Calculated properties

Task: estimate the DFT-r2SCAN result for YAgSeS [P3m1] (+1% biaxial strain in the (0001) plane).
Answer: volume per atom 25 Å^3/atom

Q: What does DFT (LDA) give for La₂GaCoO₆ [No. 148] (remark: doubtful: it includes the strain energy of another functional's geometry)?
A: The E_form is -2.8 eV atom⁻¹.

Q: What does r²SCAN0 give for ScZnPO [No. 129] (lattice parameters set to YZnPO values)?
A: The calculated bandgap energy is 2.1 eV.

Task: estimate the DFT-PBEsol result for Sr₃MgAg₂ [No. 123].
Answer: volume per atom 31 Å^3/atom

Q: What does AM05 give for K2Ag2SeTe [P-6m2] (remark: without LO-TO splitting)?
A: The highest Γ-point phonon frequency is 179 cm-1.

Q: What does DFT-r2SCAN give for AlNbO₄ (aluminum niobate) [No. 216]?
A: The lowest optical phonon frequency at Γ (imaginary shown as negative) is 42.87 cm-1.

Q: What does r²SCAN+D3(BJ) give for rhombohedral Bi2Te3 [R-3m] (at 4.5 GPa)?
A: The (V − V0)/V0 is -9.859 %.

Task: estimate the DFT-HSE06 result for Li₃Ag₃In₂Al₄Se₁₂ [No. 82].
Answer: E_form -0.9 eV atom⁻¹

Q: What does PET-OMat-S (machine-learned potential) give for BaMnSO [No. 11]?
A: The bulk modulus B is 51 GPa.

Q: What does MACE-MPA-0 (machine-learned potential) give for ordered Cd₀.₄Zn₀.₆O [No. 8]?
A: The lowest optical phonon frequency at Γ (imaginary shown as negative) is 56.71 cm-1.

Q: What does DFT (LDA) give for Sr₂ZnO₃ [No. 71]?
A: The calculated bandgap energy is 2.2 eV.

Q: What does DFT-PBEsol give for ordered Ba₀.₅Ca₀.₅F [No. 166] (-0.8% uniaxial deformation along [112̄0])?
A: The lowest optical phonon frequency at Γ (imaginary shown as negative) is 105.8 cm-1.

Q: What does AM05 give for L10 TiIr?
A: The volume per atom is 15 Å^3/atom.
When it is measured, the volume is 14.74 Å³/atom (diffraction).

Q: What does PET-OMat-S+D3(BJ) (machine-learned potential) give for As₄TeSe₃Cl₄ [No. 1]?
A: The E_form is -0.5 eV atom⁻¹.

Task: estimate the DFT-PBEsol result for Cu₃Zn₅ [No. 65].
Answer: volume per atom 13 Å^3/atom

Q: What does vdW-DF-cx give for AuLiCu2 [P4/mmm]?
A: The volume per atom is 13 Å^3/atom.

Q: What does r²SCAN+rVV10 give for ZrNi₄In [No. 216]?
A: The calculated bandgap energy is 0.0 eV.

Task: estimate the rVV10+SOC result for VWSe₂Te₂ [No. 187].
Answer: net spin moment 0.2 μ_B/atom

Q: What does MACE-MPA-0 (machine-learned potential) give for Mn₆Ga₂SnSi₃ [No. 65]?
A: The Hill-averaged shear modulus GH is 52.44 GPa, the E_Hill is 135.3 GPa, the max. Γ phonon freq. (computed cell) is 286.7 cm-1, the mixing enthalpy with respect to P4/mmm Mn₂GaSi and P4/mmm Mn₂SnSi is 4.394 meV per atom, the Poisson's ratio (Voigt–Reuss–Hill average) is 0.290 and the polycrystalline longitudinal sound velocity is 5.005 km/s.

Q: What does PET-OMAD-S (machine-learned potential) give for ordered InP₀.₄As₀.₆ [No. 8]?
A: The volume per atom is 27 Å^3/atom.

Task: estimate the SOGGA result for BaCoAsO₆ [No. 149].
Answer: volume per atom 13 Å^3/atom

Task: estimate the PBEsol+D3(BJ) result for ordered Mg₀.₅Cd₀.₅Te [No. 8].
Answer: E_form -0.5 eV atom⁻¹

Q: What does vdW-DF3-opt1 give for In3AsSb2 [P63mc]?
A: The calculated bandgap energy is 0.0 eV.

Task: estimate the DFT-r2SCAN result for IrPt₂Pd [No. 123] (lattice parameters set to CoPt₂Pd values).
Answer: mean carrier speed at the Fermi energy 3.171 10⁵ m/s

Task: estimate the PET-OMAD-S (machine-learned potential) result for PbSnO₃ (lead metastannate) [No. 148] (external pressure of 9 GPa) (remark: doubtful: it relaxed to a cell whose proportions differ from the given one's by over 8%).
Answer: volume per atom 14 Å^3/atom
Experiment gives PbSnO3 (Fd-3m) at ambient pressure a volume of 15.39 Å³/atom (diffraction).

Task: estimate the PET-OMat-S (machine-learned potential) result for Cd₂HgS₂Te [No. 44] (ε_biax = +3% in the (010) plane).
Answer: volume per atom 31 Å^3/atom

Task: estimate the DFT-PBEsol result for K₃F₂Br [No. 71] (+3% uniaxial deformation along [100]) (remark: without LO-TO splitting).
Answer: highest Γ-point phonon frequency 223 cm-1

Q: What does r²SCAN+rVV10 give for MgZrCo₄ [No. 216]?
A: The net spin moment is 0.9 μ_B/atom.

Task: estimate the DFT-r2SCAN result for GaAl₂BN₄ [No. 82] (external pressure of 4 GPa).
Answer: lattice parameter a 4.208 Å, length of lattice vector c 8.338 Å, calculated density 4.286 g/cm3, nearest-neighbor distance averaged over all atoms 1.721 Å, minimum first-shell coordination distance d_min of Ga 1.922 Å and maximum distance from Ga to its first-shell neighbors 1.922 Å

Q: What does vdW-DF2 give for CuSn [No. 191]?
A: The calculated bandgap energy is 0.0 eV.

Q: What does WC give for MgPd2O3 [Immm] (remark: doubtful: it includes the strain energy of another functional's geometry)?
A: The E_form is -1.0 eV atom⁻¹.

Q: What does DFT-r2SCAN give for RuPt [No. 123] (+4.5% [100]/[001] shear strain)?
A: The nearest-neighbor distance averaged over all atoms is 2.691 Å, the minimum first-shell coordination distance d_min of Pt is 2.691 Å and the maximum distance from Pt to its first-shell neighbors is 2.778 Å.